Calculated properties

At the PET-OMat-S (machine-learned potential) level, Co2 Ni3 Pd1 in No. 156 (remark: without LO-TO splitting) shows an ω_max(Γ) of 286 cm^-1.
At the r2SCAN+rVV10 level, Co2 Rh1 Ta1 in No. 123 (+0.75% biaxial strain in the (100) plane) shows a calculated Eg of 0.00 eV.
According to GGA-PBE, FePdB in Ima2 has a density of states within about 0.2 eV of the Fermi energy of 0.637 states/eV per atom, a spin polarization near the Fermi level of -42.15 % and a maximum atom-resolved spin moment of 2.292 Bohr magnetons.
At the MACE-MPA-0+D3(BJ) (machine-learned potential) level, SnSSe in Cc shows a mean atomic volume of 27.8 Å3/atom.
At the PET-OMAD-S (machine-learned potential) level, N6 Nb2 Ti1 Zr3 in No. 6 (+1% uniaxial strain along [100]) shows a strain energy of 0.925 meV per atom and a uniaxial stress (+ tensile, − compressive) of 2.687 GPa.
According to PET-MAD-S 1.6 (machine-learned potential), Ge1 Sc2 Se2 Te2 in No. 160 has a bulk modulus B of 21 GPa.
At the PET-OMAD-S+D3(BJ) (machine-learned potential) level, As3 Ga3 In1 Sb1 in No. 25 shows a lowest zone-center optical phonon frequency (negative if imaginary) of 38.74 cm^-1.
At the LDA level, cubic double perovskite Ba2FeMoO6 shows a magnetic moment per atom of 0.40 μB/atom. Experiment gives Ba2FeMoO6 (Fm-3m) a net moment of 0.39 μB/atom (give or take 0.1, with Fe on 1.5% of the Mo sites, at 5 K, by SQUID magnetometry, on a polycrystal).